Calculated properties

ordered NiGe0.5Si0.5 [Pmc21, #26], +3% biaxial strain in the (001) plane / DFT-LDA / lattice constant a: 3.497 Å / lattice constant b: 5.746 Å / lattice constant c: 4.998 Å / density: 7.213 g/cm³ / mean distance to the nearest neighbour: 2.283 Å / shortest distance from Ni to its first shell of neighbours: 2.260 Å
PbI2, sheet / DFT-LDA / ionization energy: 6.4 eV
HfSnS2Se2 [P3m1, #156], at 4 GPa / PBE+D3(BJ) / change in volume: -8.552 %
cubic BaSnO3 [Pm-3m], +1.5% uniaxial strain along [110] / GW (G0W0@LDA) / calculated smallest direct gap: 2.700 eV; vs measured: unstrained BaSnO3 (cubic perovskite, Pm-3m): smallest direct gap 3.57 eV (single crystal, 300 K, STEM-EELS)
ordered ZnS0.6Se0.4 [R3m, #160], +3% shear strain between [11-20] and [1-100] / DFT-LDA / hole mass (harmonic mean over directions): 0.355 m_e
Mg2ZrTiO6 [P4/mmm, #123] / AM05 (remark: without LO-TO splitting) / highest zone-center phonon: 891 cm⁻¹
SnPdTe2S2 [P2/m, #10] / GGA-PBEsol / density of states within about 0.2 eV of the Fermi level: 0.257 states/eV per atom
Al5BN6 [P3m1, #156], at 5 GPa / r2SCAN+rVV10 / electron effective mass: 0.37 electron masses
WReS4 [P-6m2, #187], at 1.5 GPa / optB88-vdW / density of states within about 0.2 eV of the Fermi level: 0.588 states/eV per atom / spin polarisation near the Fermi level: 6.33 % / largest spin moment on one atom: 0.170 μB
InSb [R-3m], at 2 GPa / revTPSS / volume: 25 Å³ per atom; vs measured: InSb (F-43m) at ambient pressure: volume 33.98 Å³/atom (diffraction)
In2TiMoO6 [P4/mmm, #123] / revPBE / calculated band gap: 0.0 eV
KInSn [F-43m] / PET-OMAD-S (machine-learned potential) (remark: without LO-TO splitting) / highest zone-center phonon: 168 cm⁻¹
SnGe2SiO8 [C2/m, #12] / DFT-LDA / shortest distance from Sn to its first shell of neighbours: 2.010 Å / longest distance from Sn to its first shell of neighbours: 2.021 Å
Ga6AlSb3As4 [R3m, #160] / PET-OMat-S (machine-learned potential) / shear modulus (Hill average): 32.25 GPa / Young's modulus (Hill average): 80.17 GPa / elastic constant C11: 99.04 GPa / elastic constant C12: 30.90 GPa / elastic constant C13: 24.75 GPa / elastic constant C33: 109.3 GPa
BAlN2 [P3m1, #156] / GGA-PBE (remark: without LO-TO splitting) / highest zone-center phonon: 1124 cm⁻¹
MoTiS4 [P-3m1] / PBE+D3(BJ) / lattice constant a: 3.218 Å / lattice constant c: 23.73 Å / density: 4.245 g/cm³ / mean distance to the nearest neighbour: 2.409 Å / shortest distance from S to its first shell of neighbours: 2.402 Å / longest distance from S to its first shell of neighbours: 2.414 Å
LaAlO3 [I4/mcm], +4.5% shear strain between [110] and [001] / PW91 / electron effective mass: 0.67 electron masses
CrCoNi2B4 [Pm], +1.5% biaxial strain in the (001) plane / MACE-MPA-0 (machine-learned potential) / volume: 8 Å³ per atom
TiVW2N2 [C2221] / WC / density of states within about 0.4 eV of the Fermi level: 0.442 states/eV per atom
B8N6PAs [Pmm2] / PET-MAD-S 1.6+D3(BJ) (machine-learned potential) / lowest optical phonon at the zone centre (negative if imaginary): -248.3 cm⁻¹
WFe [Cmmm, #65] / DFT-LDA / magnetic moment: 0.0 μB per atom
Pb7S2Se5 [R-3m, #166] / MACE-MPA-0 (machine-learned potential) / formation energy: -0.6 eV per atom
Mg2Zn2STe3 [Pm, #6], +1.6% biaxial strain in the (001) plane / PBE+D3(BJ) / hole mass (harmonic mean over directions): 0.292 m_e
Sm2Fe17C2 [C2/m, #12] / GGA-PBE / volume: 13 Å³ per atom